Simulation summary

Within LDA (VWN), the (010) surface of TiSi (Cmmm) (4.1 Å film) is found to have a density of states within about 0.2 eV of the Fermi level of 0.567 states/eV per atom.

Experimentally, In2Te5 (C2/c) has a volume of 35.19 Å³/atom (diffraction). Within DFT (LDA), diindium pentatelluride (Cmc2$_{1}$) is found to have a volume of 33 Å³ per atom.

Within DFT-PBE, the (100) surface of HfPtGe2 (Pmn21) (7.6 Å film) is found to have a work function of 4.3 eV.

Within DFT-PBEsol, Cd$_{6}$ZnHgSe$_{8}$ (cadmium zinc mercury selenide) (P1) is found to have a mean electron mass of 0.04 electron masses.